At the CHGNet 0.3.0 (machine-learned potential) level, Mg2ScSn (space group #123) (biaxial ε∥ = +1.2%, (001) plane) shows a lowest zone-center optical phonon frequency (negative if imaginary) of 30.60 cm⁻¹.
According to PBEsol+SOC, SrCaPt3Zn (space group #160) ([1-100] axis strained uniaxially by +1.5%) has a density of electronic states g(E) within roughly 0.2 eV on either side of the Fermi level of 0.293 states/eV per atom.
According to HSE06, Nd2Ru2GeSi (space group #99) (at p = 4 GPa) has a density of electronic states g(E) within roughly 0.2 eV on either side of the Fermi level of 0.517 states/eV per atom, a spin polarization near EF of -17.69 % and a largest local magnetic moment (spin contribution) of 3.148 Bohr magnetons.
At the BEEF-vdW level, CsSrAs (space group P4/nmm) shows an elastic stiffness c13 of 10.87 GPa, an elastic stiffness c33 of 27.43 GPa, an elastic stiffness c44 of 3.74 GPa, a Hill-averaged Poisson ratio of 0.297, a polycrystalline longitudinal sound velocity of 2.640 km/s and a transverse acoustic velocity vT in polycrystalline form of 1.418 km/s.
According to DD-r2SCANH, Ga2TeS (space group #186) has a calculated minimum vertical band gap of 1.791 eV.
At the SCAN level, lead hafnate (PbHfO3) (space group #160) (at p = 15 GPa) shows a volume of 13.0 Å³/atom. In experiments on PbHfO3 (Pbam) at ambient pressure, the volume is 14.10 Å³/atom (100 K, diffraction).
At the LC-ωPBE level, Sr3V2O8 (space group R-3m) shows a calculated band gap of 10.82 eV. Experiment gives it a band gap of 3.45 eV (powder, 295 K, UV-visible diffuse reflectance).
At the PET-OMAD-S (machine-learned potential) level, Sr3S2Se (space group P-3m1) shows an arithmetic mean of the Voigt and Reuss shear moduli of 30.11 GPa, a VRH-averaged elastic modulus E of 74.66 GPa, an elastic stiffness c11 of 85.42 GPa, an elastic stiffness c12 of 24.79 GPa, an elastic stiffness c13 of 33.04 GPa and an elastic stiffness c33 of 77.60 GPa.
At the HSE12 level, VW2N3 (space group #155) shows a density of electronic states g(E) within roughly 0.2 eV on either side of the Fermi level of 0.387 states/eV per atom.
At the MS-B86bl level, TiPd (space group #129) shows a calculated band gap of 0.00 eV.
At the PBEsol level, CdFe2SiP (space group I4mm) shows a lowest zone-center optical phonon frequency (negative if imaginary) of 114.9 cm⁻¹.
At the OFR2 level, SiAsH (space group #160) (remark: doubtful: it includes the strain energy of another functional's geometry) shows a ΔHf of -0.01 eV per atom.
At the SOGGA11-X level, HgZnTe2 (space group #115) (+3% biaxial strain in (001), no Poisson relaxation) shows a calculated band gap of 2.24 eV.
According to r2SCAN, Ge2SeTe (space group #166) has a volume of 24.3 Å³/atom.
At the PBEsol level, BaZn2Al (space group #166) shows a ρ × λ (directional average) of 12.74 10⁻¹⁶ Ω m², an ab-plane ρ × λ of 11.01 10⁻¹⁶ Ω m², a bulk resistivity × MFP, c direction of 18.62 10⁻¹⁶ Ω m², a Hill-averaged Poisson ratio of 0.289, a polycrystalline longitudinal sound velocity of 3.816 km/s and a transverse acoustic velocity vT in polycrystalline form of 2.080 km/s.
According to r2SCAN, gamma-MoC (space group P-6m2) (+2% biaxial strain in the (0001) plane, other dimensions held) has a lowest zone-center optical phonon frequency (negative if imaginary) of 479.1 cm⁻¹.